Calculated properties

1. Au (space group Fm-3m), (111) surface, 9.5 Å film: r2SCAN work function Φ 5.14 eV; vs lab value: work function 5.31 eV ((111) face)
2. FeB-type MnB, (001) slab, film thickness 4.1 Å: PBEsol (remark: doubtful) work function Φ 4.98 eV
3. CsCl-type IrAl, (110) slab, film thickness 10.5 Å: PBE work function Φ 5.13 eV
4. Ti4CN3 (space group R-3m), (11-20) surface, 7.5 Å film: PBEsol work function Φ 3.39 eV
5. TiVO4 (space group Cmmm), (100) surface, 6.4 Å film: PBEsol work function Φ 5.51 eV
6. NiCuAl3 (space group No. 156), (11-20) slab, film thickness 8.1 Å: PBE work function Φ 4.63 eV
7. MoIrCuAl6 (space group No. 107), (100) slab, film thickness 4.0 Å: PBE work function Φ 4.14 eV
8. Al2B2As3Sb (space group No. 8), (010) slab, film thickness 5.6 Å: PBEsol work function Φ 5.12 eV
9. PdAs2 (space group No. 15), (001) slab, film thickness 8.0 Å: HSE06 work function Φ 4.64 eV
10. rhombohedral Bi (space group No. 166), (10-11) slab, film thickness 15.1 Å: optB86b-vdW work function Φ 4.44 eV; vs lab value: Bi (rhombohedral, R-3m): work function 4.4 eV (photoelectric)
11. CoB (space group Cmcm), (010) surface, 14.3 Å film: PBE work function Φ 5.06 eV
12. Ti2NbN3 (space group No. 139), (110) slab, film thickness 6.4 Å: PBEsol work function Φ 2.96 eV
13. Mn3Ir (space group No. 194), (0001) slab, film thickness 8.1 Å: PBE (remark: doubtful) work function Φ 4.98 eV
14. NbSbF (space group No. 160), (11-20) slab, film thickness 7.6 Å: PBE work function Φ 4.75 eV
15. CoNiCu (space group No. 156), (11-20) slab, film thickness 5.0 Å: PBE work function Φ 4.41 eV
16. Cs2NiO2 (space group No. 139), (110) slab, film thickness 9.2 Å: PBEsol (remark: doubtful) work function Φ 3.35 eV
17. MnAlGe, (100) film, about 10 Å thick: vdW-DF2 work function Φ 4.48 eV
18. Bi5SbSeTe8, neutral Bi-on-Te antisite defect (site 2 of 8) in a sheet, 30-atom simulation cell: PBEsol (remark: doubtful) work function Φ 5.05 eV
19. Hf2ZrSeS5, neutral S vacancy (site 1 of 3) in a sheet, 36-atom cell: PBEsol work function Φ 5.00 eV
20. HfTiSi2 (space group No. 11), (010) slab, film thickness 5.6 Å: r2SCAN work function Φ 3.97 eV
21. FePtSi2 (space group No. 4), (001) slab, film thickness 14.0 Å: r2SCAN (remark: doubtful) work function Φ 4.93 eV
22. TaS2, Bi substituting for Ta in a sheet, 1 in 12: r2SCAN work function Φ 5.23 eV
23. TiNbO4 (space group No. 65), (100) slab, film thickness 13.2 Å: PBEsol work function Φ 4.82 eV
24. PdPtSTe (space group No. 160), isolated sheet, number of layers: 1: r²SCAN+D3(BJ) (remark: doubtful) work function Φ 5.78 eV
25. SiC (space group No. 194), (10-10) slab, film thickness 9.9 Å: PBEsol work function Φ 6.05 eV; vs lab value: SiC (phase not stated): work function 3.5 eV (effective Richardson value, thermionic emission)
26. NiH, thin (001)-oriented layer, t ≈ 9 Å, outermost Ni atoms replaced with Li: LDA work function Φ 3.16 eV
27. Y2C2IBr, Cl atom occupying a Br lattice site in a sheet, 1 of 4 replaced: vdW-DF2 (remark: doubtful) work function Φ 4.66 eV
28. ZrNb3C4 (space group No. 166), (11-20) slab, film thickness 6.4 Å: PBE work function Φ 3.78 eV
29. CuTe, isolated sheet: rSCAN work function Φ 4.75 eV
30. LiCrRu2 (space group No. 225), (110) slab, film thickness 10.3 Å: LDA (remark: doubtful) work function Φ 4.08 eV
31. B20 RuSi, (001) slab, film thickness 11.7 Å: PBEsol work function Φ 4.72 eV
32. ZrSeTe (space group No. 156), isolated sheet, 3L: PBE+D3(BJ) (remark: doubtful) work function Φ 4.99 eV